rhombohedral ordered Mg0.5Cd0.5O (R3m, #160) | DSH | calculated smallest direct gap: 2.951 eV
NaScOsH6 (F-43m), at 8 GPa | HSE06 | calculated smallest direct gap: 4.314 eV
orthorhombic GaS (Pnnm, #58) | HSE06 | calculated smallest direct gap: 2.921 eV [observed: GaS (P63/mmc): smallest direct gap 2.92 eV (modulated reflectance at room temperature)]
tetragonal ordered Sr0.5Ca0.5W0.5Mo0.5O4 (I-4, #82) | HSE06 | calculated smallest direct gap: 5.436 eV
tetragonal Sr2AlO3H (I4mm, #107), under an applied pressure of 3 GPa | HSE06 | calculated smallest direct gap: 6.019 eV
orthorhombic TiS3 (Cmcm, #63) | HSEsol+SOC | calculated smallest direct gap: 0.994 eV [observed: TiS3 (P21/m): band gap 1.0 eV]
β-TaNO (P21/c, #14) | CAM-B3LYP | calculated smallest direct gap: 6.349 eV [observed: smallest direct gap 2.67 eV (powder, optical)]
trigonal GeSi5C6 (P3m1, #156), lattice fixed to that of SnSi5C6 | evGW0@PBEsol | calculated smallest direct gap: 4.054 eV
monoclinic ScBrI2 (C2/m, #12) | rVV10 | calculated smallest direct gap: 1.173 eV
rhombohedral Li2CdSnBr6 (R3, #146), biaxially strained by +0.75% in the (10-10) plane | M06-SX | calculated smallest direct gap: 3.816 eV
rhombohedral ordered Cd0.2Hg0.6Zn0.2S (R3m, #160), under an applied pressure of 1 GPa | r2SCAN50 | calculated smallest direct gap: 3.372 eV
tetradymite-type Bi2Te2Se (R-3m, #166) | optB86b-vdW (remark: doubtful: the gap is so narrow that the bands may be crossed or inverted) | calculated smallest direct gap: 0.117 eV [observed: band gap 0.3 eV (kawazulite, rhombohedral tetradymite-type, single crystal, 295 K, infrared reflectance with Kramers-Kronig analysis)]